{"compound": "KNa2Au3BiSb", "space_group": "R3m", "method": "DFT (PBEsol)", "elastic constant C44 [GPa]": 19.20, "Poisson's ratio (Hill average)": 0.276, "longitudinal speed of sound in a polycrystal [km/s]": 2.487, "transverse speed of sound in a polycrystal [km/s]": 1.383, "elastic Debye temperature [K]": 155.0}
{"compound": "In2Al2N3Sb", "space_group": "Pmm2, orthorhombic", "method": "HSE06 hybrid DFT", "volume [Å³ per atom]": 18.0}
{"compound": "pyrochlore lutetium hafnate", "method": "r2SCAN meta-GGA", "mean electron effective mass [electron masses]": 0.55}
{"compound": "Y4Ge2BrCl3", "space_group": "Cm, monoclinic", "method": "rVV10", "shear modulus (Hill average) [GPa]": 17.43, "Young's modulus (Hill average) [GPa]": 44.12, "highest zone-centre vibration of the computed cell [cm⁻¹]": 230.3, "energy of mixing from Y2GeCl2 and Y2GeBr2 in the P-3m1 structure [meV/atom]": 1.742, "Poisson's ratio (Hill average)": 0.266}
{"compound": "V6AlGe", "space_group": "Pm-3, cubic", "method": "MACE-MPA-0 (machine-learned potential)", "lowest optical phonon at the zone centre (negative if imaginary) [cm⁻¹]": 80.18}
{"compound": "rock-salt scandium monoselenide", "method": "DFT-LDA", "volume [Å³ per atom]": 19.0, "lab value": "volume 20.09 Å³/atom (diffraction)"}
{"compound": "diamond (carbon)", "method": "rev-vdW-DF2", "remark": "without LO-TO splitting", "highest zone-center phonon frequency [cm⁻¹]": 1293, "lab value": "highest zone-centre phonon 1332 cm⁻¹ (diamond, single crystal, T2g, Raman)"}
{"compound": "ZnTlAlSeTe3", "space_group": "P1, triclinic", "method": "vdW-DF2", "formation energy [eV per atom]": -0.44}